compound	space group	case	method	mean atomic volume [A^3/atom]	observed
Mn3Ga	Pm-3m	-	DFT-PBEsol	11.5	-
orthorhombic tridymite (silicon dioxide)	C2221	-	DFT-HSE06	15.5	volume 15.08 Å³/atom (diffraction)
PbCoS2	P4/nmm	-	DFT-r2SCAN	20.5	-
CdGePSb	I212121	-	PET-OMat-S (machine-learned potential)	27.7	-
Nb8Ta3AlMo4	Pm-3m	-	MACE-MPA-0 (machine-learned potential)	17.3	-
Sn5S2Se2Te	R3m	at 0.5 GPa	DFT-PBEsol	25.9	-
SrAlGeH	P3m1	+2% biaxial strain in the (10-10) plane	DFT-r2SCAN	20.0	-
NdScSb	I4/mmm	-	DFT-r2SCAN	28.3	-
Mg2GaN	R-3m	-	BEEF-vdW	16.1	-
Ca2TeSO8	P-4m2	-	SevenNet-l3i5 (machine-learned potential)	29.4	-
ordered Ta0.75Nb0.25FeCoGa	P-43m	-3% biaxial strain in the (111) plane	PET-OMat-S (machine-learned potential)	12.6	-
Mn2NbVO8	P2/m	-	MACE-MPA-0 (machine-learned potential)	11.3	-